First-principles data

Ga₃Al₂As₃P₂ (Cm, #8) by r²SCAN => volume 21.8 Å³/atom
Ga₆AlP₃As₄ (R3m, #160) by HSE => theoretical band gap 1.80 eV
Heusler MnFe₂Si, +0.75% uniaxial strain along [001] by r²SCAN => density of states within about 0.2 eV of the Fermi level 0.847 states/eV per atom, mean Fermi velocity 1.576 10⁵ m/s, spin polarisation near the Fermi level 99.29 %, largest spin moment on one atom 2.819 μB, energy relative to the unstrained cell -0.656 meV/atom, uniaxial stress, positive in tension -1.253 GPa
Ag₃SO₄F (P4̄3m, #215) by HSE => volume 14.4 Å³/atom
CaCe₂ZrO₆ (R3̄, #148) by MACE-MPA-0 (machine-learned potential) (remark: without LO-TO splitting) => highest zone-center phonon 559 cm-1
CaFe2S4 (I4/m) by GGA-PBEsol => electron effective mass 1.48 m_e
K₂HgTe (Fm3̄m, #225) by rMS-RPBEl => formation energy -0.78 eV/atom
AgLa₂C₃O₉F (P6̄m2, #187) by EV93 (remark: doubtful) => hole mass (harmonic mean over directions) 2.122 m_e
TaNb₅C₃ (Cm, #8) by HISS => volume 13.7 Å³/atom
ScTl₂InCl₆ (R3, #146), -3% uniaxial strain along [1-100] by GGA-PBEsol => lowest optical phonon at the zone centre (negative if imaginary) 32.29 cm⁻¹, mean electronic relative permittivity 4.090, long-wavelength refractive index (mean over directions) 2.022
4Hb-TaS₂, -2.25% biaxial strain in the (11-20) plane by HSE06+D3(BJ) => volume 17.2 Å³/atom [experimental value: unstrained TaS2 (Fmm2): volume 35.06 Å³/atom (diffraction)]
LuSc₂InGaN₅ (Imm2, #44) by SevenNet-0+D3(BJ) (machine-learned potential) => elastic Debye temperature 526.9 K